Computed values

| Formula | Space group | Case | Method | Remark | Result | expt. |
|---|---|---|---|---|---|---|
| SbGaP2 | P3m1 | - | PBE+D3(BJ) | - | mean density of states in a window of roughly ±0.2 eV centred on EF 0.368 states/eV per atom | - |
| Co-Fe compound CoFe3 | P4/mmm | - | MACE-MPA-0 (machine-learned potential) | without LO-TO splitting | highest phonon wavenumber at q = 0 (without LO–TO splitting) 252 cm^-1 | - |
| PdNi3GeSi | Pmma | at 3 GPa | revPBE | - | mean density of states in a window of roughly ±0.4 eV centred on EF 0.576 states/eV per atom | - |
| KBa3Ru2O9 | P63/mmc | - | DFT (PBE) | - | ΔEf -1.8 eV atom⁻¹ | - |
| β-tritin tetranitride | - | - | DFT (LDA) | without LO-TO splitting | highest phonon wavenumber at q = 0 (without LO–TO splitting) 777 cm^-1 | - |
| ZnIn2S4 | I41/amd | on the lattice of ZnMn2S4 | DFT (PBE) | - | computed bandgap energy 1.7 eV | unstrained ZnIn2S4 (phase not stated): band gap 2.59 eV |
| LiCaCrF6 | P-31c | +6.75% shear strain between [1-100] and [0001] | PBEsol+U | - | largest local magnetic moment (spin contribution) 2.768 μ_B | - |
| ordered Ti0.5Zr0.5O2 | R-3m | - | MACE-MPA-0 (machine-learned potential) | - | V/N 10 Å^3/atom | - |
| zirconium tungsten titanium selenide Zr2WTiSe8 | - | atomically thin sheet | DFT (r2SCAN) | doubtful | mean density of states in a window of roughly ±0.2 eV centred on EF 0.465 states/eV per atom | - |
| WSSe | P-3m1 | +2.4% uniaxial deformation along [1-100] | GFN1-xTB (tight binding) | - | computed bandgap energy 1.4 eV | WSSe (P3m1): optical gap 1.89 eV (film, 1 layer, 4 K, reflectance contrast and photoluminescence) |
| Sn3Si5 | R3m | +2% biaxial strain in the (0001) plane | DFT (PBE) | - | E(ε) − E(0) 8.701 meV/atom; direction-averaged in-plane stress σip (positive for tension) 2.594 GPa | - |
| MoSiC2 | R3m | - | MACE-MPA-0 (machine-learned potential) | - | VRH shear modulus G 83.41 GPa; aggregate Young's modulus Y (VRH) 214.1 GPa; second-order elastic constant C11 290.9 GPa; second-order elastic constant C12 76.90 GPa; second-order elastic constant C13 113.2 GPa; second-order elastic constant C33 296.9 GPa | - |